First-principles data

When GaNb2 [P-62m, No. 189] is calculated with r2SCAN+SOC, the volume is 17.3 Å³ per atom. When W2TaB6 [R-3m, No. 166] (under uniaxial strain of -1% in the [11-20] direction) is calculated with DFT-r2SCAN, the volume is 8.9 Å³ per atom. When Bi3GaHf2 [P-4m2, No. 115] (3 GPa) is calculated with DFT-HSE06, the volume is 23.2 Å³ per atom. When Ta2BaAs2O11 [R-3m, No. 166] is calculated with DFT (LDA), the volume is 15.1 Å³ per atom. We ran DFT-HSE06 on Sn3C [P-3m1, No. 164] and found that its volume is 23.6 Å³ per atom. When Ta2VC3 [P4/mmm] is calculated with DFT-PBEsol, the volume is 10.3 Å³ per atom. When ordered MgAs0.5P3.5 [P1, No. 1] is calculated with TPSS, the volume is 20.2 Å³ per atom. When ScAgCsFrCl6 [F-43m, No. 216] is calculated with r2SCAN+rVV10+SOC, the volume is 28.2 Å³ per atom. When ordered Sn0.5Ge0.5Se2 [C2/m, No. 12] ((100) plane strained biaxially by +0.75%) is calculated with DFT (LDA), the volume is 23.0 Å³ per atom. We ran HSE06+D3(BJ) on Pb2ZnMgBr8 [C2/m, No. 12] (under uniaxial strain of -3% in the [010] direction) and found that its volume is 28.9 Å³ per atom. We ran DFT-HSE06 on CdTlIr4Sr4Si2 [I4mm, No. 107] and found that its volume is 24.5 Å³ per atom. When GaAlO2 [R-3m] (+1.2% uniaxial strain along [1-100]) is calculated with AM05, the volume is 10.5 Å³ per atom. When Bi2Se3 [P-3m1] is calculated with r2SCAN+D3(BJ), the volume is 29.5 Å³ per atom. As measured, Bi2Se3 (R-3m) has a volume of 28.38 Å³/atom (diffraction). We ran DFT (LDA) on Ga4NP2Sb [P-4m2, No. 115] and found that its volume is 19.0 Å³ per atom. When TiO2 [Fd-3m] is calculated with r2SCAN+D3(BJ), the volume is 24.1 Å³ per atom. Experiment gives TiO2 (P42/mnm) a volume of 10.38 Å³/atom (diffraction). When ordered Mg0.5Hg0.5S [P3m1, No. 156] is calculated with DFT-r2SCAN, the volume is 24.3 Å³ per atom. We ran PET-MAD-S 1.6 (machine-learned potential) on Zr2N2Te [P63/mmc, No. 194] ((0001) plane strained biaxially by -1%) and found that its volume is 16.5 Å³ per atom. We ran DFT (LDA) on AlPt2Nb [P4/mmm, No. 123] and found that its volume is 14.8 Å³ per atom. When AgBS2 [C2/m, No. 12] is calculated with PET-MAD-S 1.6 (machine-learned potential), the volume is 18.4 Å³ per atom. When Ti3ReCo2 [P4/mmm] is calculated with DFT-PBEsol, the volume is 13.4 Å³ per atom. When RhCu5 [P4/mmm] is calculated with DFT-HSE06, the volume is 12.3 Å³ per atom. When In3AlAs3P [Pmm2] is calculated with DFT-HSE06, the volume is 26.2 Å³ per atom. When Al7AuLa2 [P4mm, No. 99] is calculated with DFT-r2SCAN, the volume is 21.0 Å³ per atom. We ran PET-OMat-S (machine-learned potential) on SnGaZn [Fmmm, No. 69] (remark: doubtful: it relaxed to a cell whose proportions differ from the given one's by over 8%) and found that its volume is 21.3 Å³ per atom. We ran MACE-MPA-0 (machine-learned potential) on Ag2Cu2TiS4 [I-42m] and found that its volume is 20.4 Å³ per atom. We ran DFT (LDA) on Tl2Ga2In3P7 [R3m, No. 160] and found that its volume is 23.9 Å³ per atom. We ran DFT-r2SCAN on MoCs2OBr5 [I4mm, No. 107] ((001) plane strained biaxially by -1.5%) and found that its volume is 34.2 Å³ per atom. We ran DFT-PBEsol on B3AlP2Sb2 [P3m1, No. 156] and found that its volume is 16.6 Å³ per atom. We ran rVV10 on Pt2TaS3TeSe2 [Cm, No. 8] and found that its volume is 22.3 Å³ per atom. We ran HSE12s+SOC on NiAu2Ba [R-3m, No. 166] and found that its volume is 24.8 Å³ per atom. When WV2Si2 [P4/mbm, No. 127] is calculated with DFT-PBEsol, the volume is 13.2 Å³ per atom. We ran optB88-vdW on H3SBr [R3m, No. 160] and found that its volume is 15.3 Å³ per atom.